{"compound": "WSSe", "space_group": "P3̄m1", "system": "2D slab, 1L", "method": "r²SCAN", "remark": "doubtful", "ionization potential (IP) [eV]": 6.01}
{"compound": "In₂NP", "space_group": "R3m", "method": "PBE", "calculated ε(lowest unoccupied) − ε(highest occupied) [eV]": 0.000}
{"compound": "pyrite CuS₂", "system": "neutral native S interstitial, 24-atom simulation cell", "method": "r²SCAN", "mean density of states in a window of roughly ±0.4 eV centred on EF [states/eV per atom]": 0.414}
{"compound": "GeSi5N8", "space_group": "Pm", "method": "PET-OMAD-S (machine-learned potential)", "volume [Å³ per atom]": 10.8}
{"compound": "Ta4C5", "space_group": "I4/m", "system": "(001) surface, 8.8 Å film", "method": "SevenNet-0 (machine-learned potential)", "surface energy γ [J m⁻²]": 1.88}
{"compound": "Mg4AsBr4Cl", "space_group": "P-6", "method": "LDA", "mixing energy relative to Mg₄AsCl₅ and Mg₄AsBr₅ in the P6̄2m structure [meV atom⁻¹]": -4.435, "reciprocal of the direction-averaged inverse hole effective mass [m_0]": 1.775, "G_Hill [GPa]": 9.48, "polycrystalline Young's modulus (Hill) [GPa]": 26.23, "max. Γ phonon freq. (computed cell) [cm-1]": 333.7, "ν (Hill average)": 0.384}
{"compound": "4H-SiC", "system": "(101̄0) slab, H-capped slab of thickness 5.3 Å", "method": "PBE", "calculated E_gap [eV]": 3.16, "experiment": "bulk SiC (4H, P63mc): band gap = 3.23 eV (approximate)"}
{"compound": "cubic Cs₂SnBr₆", "system": "(111) slab, 6.2-Å-thick slab", "method": "HSE06@PBE", "ionization potential (IP) [eV]": 7.13}
{"compound": "Ge₁₁Si", "space_group": "P3m1", "system": "Ga atom occupying a Ge lattice site (site 9 of 11), 3.03% Ga doping", "method": "r²SCAN", "calculated largest energy gap near the Fermi level [eV]": 0.268, "calculated ε(lowest unoccupied) − ε(highest occupied) [eV]": 0.000}
{"compound": "GeSi₅", "space_group": "P2/m", "method": "PBE0@PBE", "calculated largest energy gap near the Fermi level [eV]": 1.750, "calculated ε(lowest unoccupied) − ε(highest occupied) [eV]": 1.750}
{"compound": "BaSrTa₂N₂O₄", "space_group": "I4̄2m", "method": "PBE", "calculated E_gap [eV]": 0.48, "experiment": "BaSrTa2N2O4 (alloy, Pm-3m): band gap = 1.95 eV (diffuse reflectance)"}
{"compound": "B₃P₂Sb", "space_group": "P3m1", "system": "neutral native Sb interstitial, relative to the pure elements, supercell of 24 atoms", "method": "PBE", "formation energy [eV]": 7.45}
{"compound": "Heusler Co₂NiGe", "space_group": "Fm3̄m", "method": "PBEsol", "formation energy [eV/atom]": -0.13}
{"compound": "Ga₄CO₄", "space_group": "Cmc2₁", "method": "MACE-MPA-0 (machine-learned potential)", "formation energy [eV/atom]": -1.40}
{"compound": "SnGe₃S₇Se", "space_group": "P3m1", "method": "HSE06", "remark": "doubtful: it includes the strain energy of another functional's geometry", "mixing energy relative to Sn₄S₇Se and Ge₄S₇Se in the P3m1 structure [meV atom⁻¹]": 19.03}
{"compound": "TaRuN", "space_group": "P4/nmm", "method": "PET-OMat-S (machine-learned potential)", "C44 [GPa]": 136.6, "ν (Hill average)": 0.262, "vL (polycrystal) [km s⁻¹]": 6.097, "polycrystalline shear wave velocity [km s⁻¹]": 3.463, "Debye temperature (elastic) [K]": 498.1}
{"compound": "ZnSiO₃", "space_group": "R32", "system": "neutral vacant Zn site, 40-atom simulation cell", "method": "PBEsol+D3", "max. atomic spin moment ms [μ_B]": 0.227}
{"compound": "pyrite-type PtBi₂", "space_group": "Pa3̄", "system": "neutral native Bi interstitial, in the bismuth-rich limit, using a cell of 24 atoms", "method": "PBEsol", "formation energy [eV]": 2.88}
{"compound": "HfC", "space_group": "P63/mmc", "method": "WC", "calculated E_gap [eV]": 0.00}
{"compound": "In₄AlP₃As₂", "space_group": "R3m", "system": "(112̄0) slab, 4.2-Å-thick slab", "method": "r2SCAN+rVV10", "electron affinity χ [eV]": 3.59}
{"compound": "Ge₄STeSe₂", "space_group": "Pm", "method": "rVV10", "Se–neighbour distance averaged over the 3 closest atoms [angstrom]": 2.637, "Te–neighbour distance averaged over the 3 closest atoms [angstrom]": 2.809}
{"compound": "KNa₂AuO₂", "space_group": "Pnnm", "system": "neutral vacant K site, 24-atom simulation cell", "method": "PW91", "calculated largest energy gap near the Fermi level [eV]": 2.013, "calculated ε(lowest unoccupied) − ε(highest occupied) [eV]": 0.000}
{"compound": "Cr₂C", "space_group": "P3̄m1", "method": "PBE", "mean density of states in a window of roughly ±0.2 eV centred on EF [states/eV per atom]": 0.733, "mean carrier speed at the Fermi energy [10⁵ m/s]": 3.737}
{"compound": "CdHgSeTe", "space_group": "P3m1", "system": "(11-20) surface, 4.6 Å film", "method": "r²SCAN", "mean NN distance [angstrom]": 2.623, "film thickness (nucleus to nucleus) [angstrom]": 2.987, "shortest interatomic distance [angstrom]": 2.571}
{"compound": "1T-PtSe2", "space_group": "P-3m1", "system": "sheet, 4 layers", "method": "PBE", "remark": "doubtful", "E_vac − EF [eV]": 4.54}
{"compound": "Na2Au", "space_group": "I4/mcm", "method": "SevenNet-l3i5 (machine-learned potential)", "volume [Å³ per atom]": 26.1, "experiment": "volume = 25.31 Å³/atom (diffraction)"}
{"compound": "Pd5PtGe3", "space_group": "Amm2", "method": "PET-OMat-S (machine-learned potential)", "compression modulus [GPa]": 151}
{"compound": "Cu2NiSn", "space_group": "P21/m", "system": "(010) surface, 8.6 Å film", "method": "AM05", "surface energy γ [J m⁻²]": 1.45}
{"compound": "InAl₅N₆", "space_group": "P3m1", "system": "Si atom occupying a N lattice site (site 6 of 6), 1-in-24 replacement", "method": "PBEsol", "ΔE_sub [eV]": 5.44}
{"compound": "bcc Fe", "method": "r²SCAN", "total magnetic moment per atom [μ_B/atom]": 2.60, "experiment": "saturation moment per atom = 2.22 μB (ground state)"}
{"compound": "InGa₅PAs₅", "space_group": "P3m1", "system": "neutral vacant Ga site (site 5 of 5), 36-atom simulation cell", "method": "PBEsol", "mean outward NN displacement Δr around the defect [angstrom]": -0.561, "maximum host-atom displacement [angstrom]": 2.060}
{"compound": "IrCoGeSi", "space_group": "P21", "system": "(100) surface, 9.2 Å film", "method": "MACE-MPA-0 (machine-learned potential)", "surface energy γ [J m⁻²]": 1.43}